Simulation summary

Crystal & Symmetry & System & Theory & Remark & Result & experiment \\
\hline
Ti$_3$Pt$_3$GeSi$_2$ & Imm2, orthorhombic & Va$_\text{Ge}^{0}$ defect, supercell size: 36 atoms, reference: pure elements & HSE06 & doubtful: it includes the strain energy of another functional's geometry & formation enthalpy 4.5 eV & - \\
ordered Zr$_{0.8}$Ti$_{0.2}$In & P4/mmm, tetragonal & In$_\text{Ti}^{0}$ defect, supercell of 40 atoms & SOGGA & - & average DOS within approximately ±0.4 eV of the Fermi level 0.685 states/eV per atom & - \\
VTe$_2$ & R3m, rhombohedral & nanosheet, 3-layer-thick film & rev-vdW-DF2 & - & electron work function 5.2 eV & VTe2 (P-3m1): work function 4.7 eV (film, 1 layer, (001) face, 300 K, synchrotron photoemission) \\
FeCoPd$_2$AsP & I2$_1$2$_1$2$_1$, orthorhombic & - & MACE-MPA-0 (machine-learned potential) & - & speed of sound (shear waves, polycrystal) 2.369 km s⁻¹; θ$_D$ from elastic constants 335.4 K & - \\
Sc$_2$Bi$_3$SbTe$_9$ & P1, triclinic & Va$_\text{Bi}^{0}$ defect (site 3 of 3), supercell of 30 atoms & HSE06+D3(BJ) & doubtful & net spin magnetisation per cell 1.007 μ_B & - \\
Cd$_2$Zn$_4$S$_3$Se$_3$ & Cm, monoclinic & - & PET-MAD-S 1.6 (machine-learned potential) & - & cell volume per atom 23 Å³ per atom & - \\
Ti$_5$Ta$_3$C$_4$ & R3m, rhombohedral & - & r2SCAN & doubtful: the average over energy may be far from the value at the Fermi level itself, and can even change the other way & average DOS within approximately ±0.4 eV of the Fermi level 0.608 states/eV per atom & - \\
NbNiCuAl & F-43m, cubic & (110) surface, 4.2 Å slab & HSE06 & - & average DOS within approximately ±0.2 eV of the Fermi level 0.636 states/eV per atom & - \\